DFT results

We ran DFT (PBE) on HfGeSi2N4O2 [P1] and found that its density is 4.668 g/cm³, its mean distance to the nearest neighbour is 1.751 Å, its lattice constant a is 5.194 Å, its lattice constant b is 5.549 Å, its lattice constant c is 5.549 Å and its mean distance from Ge to its 4 nearest neighbours is 1.840 Å. We ran DFT (PBE) on Yb4S3O [Pm-3m] (remark: doubtful) and found that its density is 8.354 g/cm³, its mean distance to the nearest neighbour is 2.714 Å, its lattice constant a is 5.428 Å, its mean distance from O to its 6 nearest neighbours is 2.714 Å and its mean distance from S to its 6 nearest neighbours is 2.714 Å. When NbMoS4 [Pmma] is calculated with PBE+D3(BJ), the density is 4.899 g/cm³, the mean distance to the nearest neighbour is 2.417 Å, the lattice constant a is 11.87 Å, the lattice constant b is 3.232 Å, the lattice constant c is 5.603 Å and the mean distance from Nb to its 6 nearest neighbours is 2.446 Å. When Cu2ZnSnSe2S2 [P1] is calculated with DFT (PBEsol), the density is 5.260 g/cm³, the mean distance to the nearest neighbour is 2.332 Å, the lattice constant a is 5.519 Å, the lattice constant b is 5.526 Å, the lattice constant c is 6.749 Å and the mean distance from S to its 4 nearest neighbours is 2.331 Å. We ran DFT (PBEsol) on Ti3Ni3CdSi2 [Amm2] and found that its density is 6.630 g/cm³, its mean distance to the nearest neighbour is 2.401 Å, its lattice constant a is 3.199 Å, its lattice constant b is 11.46 Å, its lattice constant c is 6.669 Å and its mean distance from Cd to its 12 nearest neighbours is 2.789 Å. We ran DFT (PBEsol) on Ti2TaVSi8 [C222] and found that its density is 5.639 g/cm³, its mean distance to the nearest neighbour is 2.499 Å, its lattice constant a is 8.137 Å, its lattice constant b is 8.478 Å, its lattice constant c is 4.715 Å and its mean distance from V to its 10 nearest neighbours is 2.613 Å. We ran DFT (PBE) on La3GdPt4Bi4 [P-43m] and found that its density is 10.93 g/cm³, its mean distance to the nearest neighbour is 2.979 Å, its lattice constant a is 6.929 Å, its mean distance from Gd to its 4 nearest neighbours is 2.935 Å and its mean distance from La to its 4 nearest neighbours is 3.023 Å. We ran DFT (PBEsol) on ordered CsBr0.25Cl0.75 [Im-3m] and found that its density is 4.273 g/cm³, its mean distance to the nearest neighbour is 3.565 Å, its lattice constant a is 8.233 Å, its mean distance from Cl to its 8 nearest neighbours is 3.565 Å and its mean distance from Br to its 8 nearest neighbours is 3.565 Å. When BaPbRuSnO6 [I-4] is calculated with DFT (PBE), the density is 7.955 g/cm³, the mean distance to the nearest neighbour is 2.165 Å, the lattice constant a is 5.770 Å, the lattice constant c is 8.279 Å, the mean distance from Pb to its 8 nearest neighbours is 2.749 Å and the mean distance from Ba to its 8 nearest neighbours is 2.817 Å. We ran DFT (PBE) on HfTiO4 [I41md] and found that its density is 6.872 g/cm³, its mean distance to the nearest neighbour is 1.983 Å, its lattice constant a is 6.731 Å, its lattice constant c is 6.195 Å, its mean distance from Ti to its 6 nearest neighbours is 1.995 Å and its mean distance from Hf to its 6 nearest neighbours is 2.081 Å. As measured, HfTiO4 (Pbcn) has a density of 7.21 g/cm³. When Ge2N2O [Cmc21] is calculated with DFT (PBEsol), the density is 4.500 g/cm³, the mean distance to the nearest neighbour is 1.804 Å, the lattice constant a is 9.375 Å, the lattice constant b is 5.795 Å, the lattice constant c is 5.143 Å and the mean distance from Ge to its 4 nearest neighbours is 1.829 Å. When it is measured, a = 9.312, b = 5.755, c = 5.105 Å (time-of-flight neutron diffraction, on the paper's own axes). We ran DFT (PBEsol) on CoNi2Sn2S2 [C2/m] and found that its density is 7.307 g/cm³, its mean distance to the nearest neighbour is 2.304 Å, its lattice constant a is 9.261 Å, its lattice constant b is 5.389 Å, its lattice constant c is 5.300 Å and its β of the conventional cell is 124.8 °. We ran DFT (r2SCAN) on Cd3ZnTeSe3 [Amm2] and found that its density is 5.534 g/cm³, its mean distance to the nearest neighbour is 2.581 Å, its lattice constant a is 4.341 Å, its lattice constant b is 8.641 Å, its lattice constant c is 12.27 Å and its mean distance from Te to its 4 nearest neighbours is 2.729 Å. When Y3Al2InN6 [P3m1] is calculated with DFT (PBEsol), the density is 4.838 g/cm³, the mean distance to the nearest neighbour is 2.057 Å, the lattice constant a is 3.559 Å, the lattice constant c is 16.26 Å, the mean distance from Al to its 4 nearest neighbours is 2.030 Å and the mean distance from In to its 4 nearest neighbours is 2.160 Å. When Ti3GeAs4O2 [P1] is calculated with DFT (PBE), the density is 3.880 g/cm³, the mean distance to the nearest neighbour is 2.098 Å, the lattice constant a is 5.120 Å, the lattice constant b is 6.979 Å, the lattice constant c is 7.214 Å and the mean distance from Ge to its nearest neighbour is 1.849 Å. When Mg2Si2AsP3 [C2] is calculated with DFT (PBEsol), the density is 2.655 g/cm³, the mean distance to the nearest neighbour is 2.332 Å, the lattice constant a is 11.68 Å, the lattice constant b is 5.763 Å, the lattice constant c is 5.806 Å and the β of the conventional cell is 119.2 °. When HfSn3Si2Ge2O16 [Pmm2] is calculated with DFT (PBE), the density is 6.400 g/cm³, the mean distance to the nearest neighbour is 1.887 Å, the lattice constant a is 6.460 Å, the lattice constant b is 6.580 Å, the lattice constant c is 6.056 Å and the mean distance from Sn to its 6 nearest neighbours is 2.065 Å. When Sr2CaPbO [P4/mmm] is calculated with DFT (PBEsol), the density is 5.734 g/cm³, the mean distance to the nearest neighbour is 2.704 Å, the lattice constant a is 5.094 Å, the lattice constant c is 4.894 Å, the mean distance from Sr to its 2 nearest neighbours is 2.547 Å and the mean distance from Ca to its 2 nearest neighbours is 2.447 Å. We ran DFT (r2SCAN) on TaNb2WO8 [P-1] and found that its density is 8.116 g/cm³, its mean distance to the nearest neighbour is 1.994 Å, its lattice constant a is 4.952 Å, its lattice constant b is 5.655 Å, its lattice constant c is 5.703 Å and its mean distance from Nb to its 6 nearest neighbours is 2.061 Å. When Au2HgSiTe4 [I-42m] is calculated with DFT-LDA, the density is 8.019 g/cm³, the mean distance to the nearest neighbour is 2.610 Å, the lattice constant a is 6.236 Å, the lattice constant c is 12.07 Å and the mean distance from Au to its 4 nearest neighbours is 2.667 Å. We ran DFT (PBEsol) on Co2RuAl3 [P-3m1] and found that its density is 6.949 g/cm³, its mean distance to the nearest neighbour is 2.459 Å, its lattice constant a is 4.069 Å, its lattice constant c is 4.997 Å, its mean distance from Ru to its 8 nearest neighbours is 2.505 Å and its mean distance from Co to its 8 nearest neighbours is 2.489 Å. We ran DFT (PBE) on In2GaAlP4 [Pmm2] and found that its density is 3.980 g/cm³, its mean distance to the nearest neighbour is 2.444 Å, its lattice constant a is 4.044 Å, its lattice constant b is 8.087 Å, its lattice constant c is 5.744 Å and its mean distance from P to its 4 nearest neighbours is 2.482 Å. We ran DFT (r2SCAN) on Hf2NbTa2C5 [Imm2] and found that its density is 12.45 g/cm³, its mean distance to the nearest neighbour is 2.247 Å, its lattice constant a is 3.206 Å, its lattice constant b is 4.526 Å, its lattice constant c is 16.03 Å and its mean distance from Ta to its 6 nearest neighbours is 2.248 Å. We ran DFT (r2SCAN) on hexagonal YPdAl [P-62m] and found that its density is 6.183 g/cm³, its mean distance to the nearest neighbour is 2.769 Å, its lattice constant a is 7.327 Å, its lattice constant c is 3.853 Å and its mean distance from Pd to its 6 nearest neighbours is 2.794 Å. Experimentally, it has a = 7.22, c = 3.943 Å (300 K, X-ray powder diffraction). When W4Al4BiSb3 [Imm2] is calculated with DFT (PBE), the density is 11.04 g/cm³, the mean distance to the nearest neighbour is 2.786 Å, the lattice constant a is 4.942 Å, the lattice constant b is 9.888 Å, the lattice constant c is 8.726 Å and the mean distance from Bi to its 10 nearest neighbours is 2.917 Å. We ran DFT (PBE) on WNb3O8 [Pmmm] and found that its density is 6.918 g/cm³, its mean distance to the nearest neighbour is 2.019 Å, its lattice constant a is 2.858 Å, its lattice constant b is 7.029 Å, its lattice constant c is 7.056 Å and its mean distance from Nb to its 6 nearest neighbours is 2.063 Å. When SrPbZrTiO6 [Pmm2] is calculated with DFT (PBE), the density is 6.333 g/cm³, the mean distance to the nearest neighbour is 2.068 Å, the lattice constant a is 5.681 Å, the lattice constant b is 5.705 Å, the lattice constant c is 4.287 Å and the mean distance from Ti to its 5 nearest neighbours is 1.938 Å. When ScTi3N4 [Pm-3m] is calculated with DFT (PBEsol), the density is 5.227 g/cm³, the mean distance to the nearest neighbour is 2.134 Å, the lattice constant a is 4.267 Å, the mean distance from Ti to its 6 nearest neighbours is 2.134 Å and the mean distance from Sc to its 6 nearest neighbours is 2.134 Å. When LuAlGa2O6 [Cm] is calculated with DFT (PBE), the density is 6.240 g/cm³, the mean distance to the nearest neighbour is 1.903 Å, the lattice constant a is 12.60 Å, the lattice constant b is 3.161 Å, the lattice constant c is 5.999 Å and the β of the conventional cell is 103.0 °. When PdP2 [C2/c] is calculated with DFT-LDA, the density is 5.805 g/cm³, the mean distance to the nearest neighbour is 2.239 Å, the lattice constant a is 6.723 Å, the lattice constant b is 5.814 Å, the lattice constant c is 5.818 Å and the β of the conventional cell is 122.1 °. In the lab, it shows a density of 5.631 g/cm³ (monoclinic, single crystal, X-ray density, single-crystal X-ray diffraction). When Zr4GeC3 [P-43m] is calculated with DFT (PBE), the density is 5.189 g/cm³, the mean distance to the nearest neighbour is 2.276 Å, the lattice constant a is 5.331 Å and the mean distance from Zr to its 4 nearest neighbours is 2.320 Å. When Ba3SrTaNbO9 [P3m1] is calculated with DFT (r2SCAN), the density is 6.492 g/cm³, the mean distance to the nearest neighbour is 2.175 Å, the lattice constant a is 5.964 Å, the lattice constant c is 7.617 Å, the mean distance from Nb to its 3 nearest neighbours is 1.890 Å and the mean distance from Ta to its 3 nearest neighbours is 1.911 Å.